{"compound": "LuS2Tl", "space_group": "R-3m", "method": "HSE", "theoretical least direct gap [eV]": 3.22}
{"compound": "LiMnP", "space_group": "Pnma", "method": "r2SCAN+rVV10", "theoretical least direct gap [eV]": 0.99}
{"compound": "CLu2Se", "space_group": "R-3m", "method": "HSE", "theoretical least direct gap [eV]": 0.89}
{"compound": "CaLiP7", "space_group": "P2_13", "method": "HSE", "theoretical least direct gap [eV]": 3.37, "density [g/cm³]": 2.02}
{"compound": "Fe3O4", "space_group": "Cm", "method": "r2SCAN+U", "theoretical least direct gap [eV]": 0.45}
{"compound": "AsLiTeTh", "space_group": "R3m", "method": "HSE", "theoretical least direct gap [eV]": 2.24}
{"compound": "wurtzite MgSe", "space_group": "P6_3mc", "method": "HSEsol", "theoretical least direct gap [eV]": 3.55, "density [g/cm³]": 3.31, "energy above competing phases [meV/atom]": 25, "experiment": "MgSe (phase not stated): density 4.21 g/cm³; MgSe (zincblende, F-43m): band gap 4.0 eV"}
{"compound": "O3U", "space_group": "Pnma", "system": "no spin", "method": "r²SCAN", "theoretical least direct gap [eV]": 2.03, "experiment": "O3U (P21): band gap 2.17 eV (experimental value quoted from Idriss)"}